{"formula": "stishovite (SiO2)", "sg": "P42/mnm", "expt.": "a = 4.179, c = 2.665 Å (powder), density = 4.2874 g/cm³ (stishovite, tetragonal, X-ray)", "xc": "PBEsol", "cell parameter a [angstrom]": 4.194, "c lattice constant [angstrom]": 2.683, "density [g cm⁻³]": 4.228, "⟨dNN⟩ [angstrom]": 1.768, "average bond length from Si to its 6 closest atoms [angstrom]": 1.783}
{"formula": "zinc-blende CdTe", "sg": "F-43m", "case": "-2% biaxial strain in the (001) plane", "xc": "LAK", "strain-induced change in total energy [meV/atom]": 4.124, "avg. in-plane stress (+ = tension) [GPa]": -0.856}
{"formula": "delafossite AlCuO₂", "sg": "R-3m, #166", "xc": "PBEsol", "calculated bandgap energy [eV]": 1.94}
{"formula": "sphalerite ZnSe", "case": "+3% (110) biaxial strain, out-of-plane dimension fixed", "xc": "LDA", "strain-induced change in total energy [meV/atom]": 18.17, "avg. in-plane stress (+ = tension) [GPa]": 4.144}
{"formula": "GaSbBP₃", "sg": "P3m1, #156", "xc": "PET-OMAD-S (machine-learned potential)", "remark": "without LO-TO splitting", "maximum zone-center phonon frequency (no LO-TO splitting) [cm^-1]": 632}
{"formula": "AlGaP₂", "sg": "P3m1, #156", "case": "uniaxial strain ε = -2% along [0001]", "xc": "GFN1-xTB (tight binding)", "strain-induced change in total energy [meV/atom]": 3.653, "applied uniaxial stress (σ > 0 for tension) [GPa]": -2.650}
{"formula": "LiKTe", "sg": "P4/nmm, #129", "case": "at 2 gigapascals", "xc": "LDA", "CBM effective mass [m0]": 0.24}
{"formula": "Mo₂TiNb", "sg": "Cmmm, #65", "xc": "revTPSS", "density of states within about 0.2 eV of the Fermi energy [states/eV per atom]": 1.030, "mean Fermi speed [10⁵ m/s]": 4.136}
{"formula": "K₂BrCl", "sg": "P4/mmm, #123", "xc": "PBE", "CBM effective mass [m0]": 0.42}
{"formula": "Zn2STe", "sg": "P-4m2", "case": "+3.6% biaxial strain in the (001) plane", "xc": "PBE", "calculated smallest valence-to-conduction band gap at the same k-point [eV]": 1.057}
{"formula": "AgRuWTi", "sg": "P4mm, #99", "xc": "PBEsol", "remark": "without LO-TO splitting", "maximum zone-center phonon frequency (no LO-TO splitting) [cm^-1]": 260}
{"formula": "CuIr₂W", "sg": "P4/mmm, #123", "xc": "PBEsol", "C13 [GPa]": 231.2, "C33 [GPa]": 366.8, "C44 [GPa]": 178.1, "direction-averaged Drude plasma frequency [eV]": 7.314, "ab-plane unscreened plasma frequency [eV]": 7.848, "c-axis Drude plasma frequency [eV]": 6.109}